Compound & Symmetry & System & experiment & Method & Bulk modulus [GPa] \\
\hline
Li2TaPO6 & R3, no. 146 & - & - & PBE & 174 \\
cubic Li3Bi & Fm-3m & - & - & PBE & 29 \\
Cd3Hg4S4Se3 & R3m, no. 160 & - & - & Stillinger-Weber (force field) & 59 \\
fcc silver & - & - & bulk modulus = 102 GPa (cubic, 298 K, adiabatic) & r2SCAN & 104 \\
rock salt tin monosulfide & - & - & SnS (Pnma): bulk modulus = 36.6 GPa (synchrotron powder XRD under pressure) & PET-OMat-S (machine-learned potential) & 53 \\
YAlSi2O7 & C2, no. 5 & - & - & PBEsol & 158 \\
L21 NbFe2Al & - & - & - & MACE-MPA-0 (machine-learned potential) & 231 \\
LaAg & Pm-3m, no. 221 & lattice fixed to that of LaHg & unstrained LaAg (Pm-3m): bulk modulus = 48.9 GPa (270 K, from measured elastic constants) & PET-MAD-S 1.6 (machine-learned potential) & 38 \\